First-principles data

| compound | space group | case | method | remark | result | experimental value |
|---|---|---|---|---|---|---|
| TiFe₂In | P4/mmm | - | PBEsol | - | unit cell dimension a 4.151 angstrom; lattice parameter c 3.133 angstrom; mass per unit volume 8.441 g/cm3; average nearest-neighbor distance 2.600 angstrom | - |
| Na3V2MnO6 | P-1 | - | PBE+U | - | V/N 11 Å³/atom | - |
| Fe4NiGa2 | R-3m | -1.5% biaxial strain in the (0001) plane | PET-OMat-S (machine-learned potential) | - | V/N 12 Å³/atom | - |
| Zr2VAg | P4/mmm | - | r2SCAN | - | heat of formation 0.0 eV atom⁻¹ | - |
| GaAl₃B₂N₆ | P3m1 | - | LDA | - | calculated E_gap 3.8 eV | - |
| Sn₂Te | P6₃/mmc | - | PBEsol | - | G_VRH 12.58 GPa; isotropic Young's modulus in the Voigt–Reuss–Hill (VRH) scheme 34.78 GPa; elastic stiffness constant C11 53.47 GPa; elastic stiffness constant C12 43.43 GPa; elastic stiffness constant C13 46.80 GPa; elastic stiffness constant C33 71.15 GPa | - |
| MnPtTe | R3m | -1.5% uniaxial strain along [1-100] | PBEsol | - | electronic DOS in a window of about ±0.4 eV centered on the Fermi energy 0.314 states/eV per atom; largest on-site spin moment 4.036 μB; energy difference ΔE with respect to the unstrained lattice 0.604 meV atom⁻¹; uniaxial tensile stress (negative in compression) -0.725 GPa | - |
| KMn2S2 | I4/mmm | - | LDA | doubtful: it includes the strain energy of another functional's geometry | heat of formation -0.8 eV atom⁻¹ | - |
| Os₂PO₅ | I4₁/amd | - | r2SCAN | - | electronic DOS in a window of about ±0.4 eV centered on the Fermi energy 0.092 states/eV per atom | - |
| CsK₃S₂ | Fmmm | - | MACE-MPA-0 (machine-learned potential) | - | V/N 38 Å³/atom | - |
| Na₂ScTiO₄ | P2/m | - | PBEsol+DMFT | - | calculated E_gap 0.5 eV | - |
| InTe | Fm-3m | at 1.5 GPa | PBEsol | - | calculated E_gap 0.0 eV | InTe (tetragonal TlSe-type, I4/mcm) at ambient pressure: band gap = 0.4 eV (77 K, scanning tunnelling spectroscopy) |